DFT results

MgAlSe<sub>2</sub>Br (P3m1, #156) by DD-r²SCANH with spin-orbit coupling -> calculated band gap E<sub>g</sub> 3.5 eV
AgScTh<sub>2</sub>Se<sub>6</sub> (P2<sub>1</sub>/c, #14) by HSE06 hybrid DFT -> calculated band gap E<sub>g</sub> 1.2 eV
Na<sub>2</sub>FeGeS<sub>4</sub> (I-4, #82) by HSE06 hybrid DFT -> calculated band gap E<sub>g</sub> 2.8 eV
Li<sub>4</sub>CrN<sub>3</sub> (C2/m, #12) by HSE06 hybrid DFT -> calculated band gap E<sub>g</sub> 2.0 eV
Pd<sub>2</sub>SBr<sub>2</sub> (I4<sub>1</sub>/amd, #141) by r²SCAN+rVV10 -> calculated band gap E<sub>g</sub> 1.0 eV
ordered In<sub>0.5</sub>Al<sub>0.5</sub>P (Pmc2<sub>1</sub>, #26) by r²SCANh -> calculated band gap E<sub>g</sub> 2.3 eV; vs measured: In0.5Al0.5P (alloy, F-43m): smallest direct gap = 2.69 eV (film, 5 K)
PbIF (Pnma, #62) by DD-r²SCANH with spin-orbit coupling -> calculated band gap E<sub>g</sub> 3.4 eV
Hf2OSe3 (P21/m) by r²SCAN+rVV10 -> calculated band gap E<sub>g</sub> 0.8 eV
LiSmS<sub>2</sub> (R-3m, #166) by HSE06 hybrid DFT (remark: 4f levels left out) -> calculated band gap E<sub>g</sub> 2.6 eV
NaMoF<sub>4</sub> (P2<sub>1</sub>/c, #14) by r2SCAN meta-GGA -> calculated band gap E<sub>g</sub> 2.6 eV
AgZn2AlTe4 (I-4) by HSEsol -> calculated band gap E<sub>g</sub> 1.9 eV
Ba<sub>2</sub>Pa<sub>2</sub>O<sub>7</sub> (R-3m, #166) by HSE06 hybrid DFT -> calculated band gap E<sub>g</sub> 3.6 eV